Cs3Ti2Cl9 (P63/mmc): calculated and measured properties

Volume. Experiment gives 29.85 Å³/atom (diffraction). Calculations give 28.82 Å³/atom with r2SCAN+U+rVV10 and 28.55 Å³/atom with r2SCAN+rVV10.